Calculated properties

| Crystal | Symmetry | System | Method | Remark | Result | expt. |
|---|---|---|---|---|---|---|
| BiSb$_2$GaTe$_6$ | P1 | - | rVV10 | doubtful: the cell's symmetry or starting geometry may have kept it from a lower structure | mean density of states in a window of roughly ±0.4 eV centred on E$_F$ 0.309 states/eV per atom | - |
| Nb2S | C2/m | (100) surface, 6.8 Å film | PBEsol | - | specific surface energy 1.19 J m⁻² | - |
| KNa$_2$LaI$_6$ (potassium sodium lanthanum iodide) | R3 | - | PBEsol | - | Hill shear modulus 3.71 GPa; VRH Young's modulus 10.12 GPa; single-crystal elastic constant C11 16.88 GPa; single-crystal elastic constant C12 10.73 GPa; single-crystal elastic constant C13 9.68 GPa; single-crystal elastic constant C33 16.62 GPa | - |
| RbAg$_2$Cl$_3$ (rubidium silver chloride) | Immm | (010) slab, 8.2-Å-thick slab | SCAN+rVV10 | doubtful: it includes the strain energy of another functional's geometry | specific surface energy 0.28 J m⁻² | - |
| magnesium nitride | Ia$\bar{3}$ | Ni atom occupying a Mg lattice site, 1 out of 24 | PBEsol+DMFT | - | largest lasting magnetic moment of any d shell in the paramagnetic regime 1.854 Bohr magnetons; maximum instantaneous local moment of a d shell 1.903 Bohr magnetons | - |
| SrFeO$_6$I (11$\bar{2}$0) | P312 | 5.2-Å-thick slab | HSE06 | not the ground state; doubtful: two programs disagree under PBEsol | largest atomic spin magnetic moment 2.318 Bohr magnetons | - |
| CaLa3Se4 | Pm-3m | neutral Se-on-Ca antisite, 32-atom cell | BEEF-vdW | - | mean density of states in a window of roughly ±0.4 eV centred on E$_F$ 0.466 states/eV per atom | - |
| intermetallic Ba$_3$Pt$_7$Ga$_2$ | C2/m | - | MACE-MPA-0 (machine-learned potential) | - | mean atomic volume 20.9 Å³/atom | - |
| La$_5$SnTe$_4$ (lanthanum tin telluride) | I4/m | (100) slab, 10.2-Å-thick slab | HSE06 | doubtful: it includes the strain energy of another functional's geometry | specific surface energy 0.69 J m⁻² | - |
| intermetallic FeIr$_3$ | P4/mmm | - | r2SCAN | - | mean density of states in a window of roughly ±0.4 eV centred on E$_F$ 0.894 states/eV per atom; largest atomic spin magnetic moment 3.089 Bohr magnetons | - |
| intermetallic Sc$_{12}$Ga$_2$AlZn | Imm2 | - | r2SCAN | - | calculated E$_g$ 0.00 eV | - |
| intermetallic ScNiCu (100) | Cmcm | 3.9-Å-thick slab | PBEsol | - | workfunction 4.04 eV | - |
| intermetallic La$_4$AgAl | P4/mmm | neutral Al-on-La antisite defect (next to 4 Ag, 1 Al and 9 La), calculated in a cell of 24 atoms | PBEsol | - | mean density of states in a window of roughly ±0.4 eV centred on E$_F$ 1.097 states/eV per atom | - |
| Sr$_2$TiNbB$_8$ (strontium titanium niobium boride) | Immm | - | PET-OMat-S (machine-learned potential) | - | Hill shear modulus 172.3 GPa; VRH Young's modulus 386.0 GPa; highest Γ-point phonon frequency of the simulation cell 779.6 cm^-1; E$_{mix}$ (ref. SrNbB$_4$ and SrTiB$_4$, both P6/mmm) -6.278 meV/atom; ν$_H$ 0.120; aggregate compressional wave velocity V$_P$ 8.912 km s⁻¹ | - |
| Sc$_2$GaAlN$_4$ (scandium gallium aluminum nitride) | C2/m | - | MACE-MPA-0 (machine-learned potential) | - | mean atomic volume 10.3 Å³/atom | - |
| cubic BaSnO3 | Pm-3m | - | PBEsol | - | mean atomic volume 14.0 Å³/atom | volume = 13.87 Å³/atom (diffraction) |